Calculated properties

According to r2SCAN, a 2D sheet of WMoO6 (Pm, no. 6) (2 ML) (remark: doubtful) has an ionization potential of 9.1 eV.
According to vdW-DF-cx, a (11-20)-oriented surface of AgCrS2 (R3m, no. 160) (6.9 Å slab) has a magnetic moment of 0.8 μB/atom.
At the LDA level, a (11-20)-oriented surface of Si2CGe (P3m1, no. 156) (6.8 Å slab) (remark: doubtful: it includes the strain energy of another functional's geometry) shows a surface energy of 0.6 J/m2.
When CrCl3 (2D monolayer of edge-sharing CrCl6 octahedra, R-3) is measured, the band gap is 2.68 eV (monolayer, film, 4.3 K, scanning tunnelling spectroscopy). According to HSE06, a 2D sheet of rhombohedral CrCl3 (2 ML) has a calculated band gap of 4.0 eV.